1. Ba4Sn2Bi5 intermetallic (I4/mmm): r2SCAN+rVV10 formation energy -0.57 eV/atom
2. BaV4O9 (P4/n): r2SCAN+U volume 14.7 Å³/atom [measured: BaV4O9 (P2/c): volume = 11.67 Å³/atom (150 K, diffraction)]
3. orthorhombic germanium selenide: Boltzmann equation in r2SCAN+rVV10 share of the lattice thermal conductivity that is tunnelling between modes at 300 K by the Boltzmann equation in r2SCAN 2.75 %, ratio of the best direction's lattice thermal conductivity to the worst's at 300 K by the Boltzmann equation in r2SCAN 6.43, lattice thermal conductivity in r2SCAN with dispersion forces at 300 K in the worst direction 1.40 W/(m K), mean width of the phonons, as a share of their frequency, in r2SCAN with dispersion forces at 300 K 1.0 %, mean lattice thermal conductivity at 300 K by the Boltzmann equation in r2SCAN 4.68 W/(m K) [measured: thermal conductivity = 2.5 W/(m K) (300 K)]
4. copper indium aluminum telluride Cu2InAlTe4 (I-4): r2SCAN+rVV10 magnetic moment 0.00 μB/atom
5. β-SnNa: HSE06 calculated least direct gap 0.77 eV
6. Nb3Au2 intermetallic (I4/mmm): linear response in r2SCAN electron-phonon coupling λ in r2SCAN 0.49
7. zinc monoarsenide (Pbca): HSE06 lattice thermal conductivity in its best direction at 300 K by the Boltzmann equation in HSE06 3.45 W/(m K)
8. SnCdCu2Te3S (Cm): HSE06 calculated least direct gap 0.69 eV